Computed values

In<sub>7</sub>P<sub>4</sub>As<sub>3</sub> (R3m); EV93; hole mass (harmonic mean over directions): 0.139 m_e
ScGe<sub>2</sub>InSe<sub>5</sub> (P3m1); LDA; energy of formation: -0.7 eV per atom
SrAu2GeSn (Imm2); r2SCAN; lowest optical phonon at the zone centre (negative if imaginary): 26.84 cm⁻¹
SiC (I212121), at 20 GPa; vdW-DF2; volume: 10 Å³ per atom [measured: SiC (R3m) at ambient pressure: volume 10.33 Å³/atom (diffraction)]